First-principles data

With WC, we obtain for Pb (Fm3̄m) a density of states N(E) averaged over approximately EF ± 0.2 eV of 0.493 states/eV per atom, a Fermi velocity averaged over the Fermi surface of 14.24 10⁵ m/s, a directionally averaged bare plasma frequency of 9.459 eV and a mean ρ0 × λ over crystal directions of 8.009 10⁻¹⁶ Ω m². Measurements on Pb (Fm-3m) find a plasma energy of 7.36 eV (Drude fit by eye to infrared optical constants).
With rVV10, we obtain for BiSn₂Br (Amm2) (at 1.5 GPa) a density of states N(E) averaged over approximately EF ± 0.2 eV of 0.413 states/eV per atom and a Fermi velocity averaged over the Fermi surface of 6.704 10⁵ m/s.